Calculated properties

* beryllium lead fluoride BePbF4 (Pnma), external pressure of 1 GPa: rev-vdW-DF2 volume per atom 13.9 Å³ per atom; vs measured: BePbF4 (Pnma) at ambient pressure: volume = 12.91 Å³/atom (diffraction)
* TaAl2 (Cmmm): DFT (PBE) volume per atom 16.2 Å³ per atom
* Al4P2AsSb (Pmm2), uniaxial strain ε = +1% along [100]: r2SCAN meta-GGA calculated minimum direct energy gap 1.117 eV
* magnesium lanthanum aluminum oxide MgLaAlO4 (I4mm): DFT (PBEsol) ΔE_f -2.56 eV/atom
* strontium cadmium fluoride Sr3CdF8 (Pm-3m): PET-MAD-S 1.6 (machine-learned potential) volume per atom 15.4 Å³ per atom
* Sb4TeSe (P-3m1), +2.25% uniaxial strain along [0001], other dimensions held: PET-OMat-S (machine-learned potential) energy relative to the unstrained structure 2.475 meV/atom, uniaxial stress (tension positive) 1.111 GPa
* Fe-Pd-Ni compound Fe6PdNi (P4/mmm): EAM (force field) (remark: doubtful: it relaxed to a cell whose proportions differ from the given one's by over 8%) stiffness matrix element C44 108.4 GPa, Poisson's ratio (Voigt–Reuss–Hill average) 0.325, longitudinal wave velocity of the polycrystalline aggregate 5.498 km s⁻¹, speed of sound (shear waves, polycrystal) 2.801 km s⁻¹, Θ_D (elastic) 408.2 K
* ZrSnS2Se2, sheet, +0.5% biaxial strain in its plane: DFT (PBE) valence band maximum below the vacuum level 6.26 eV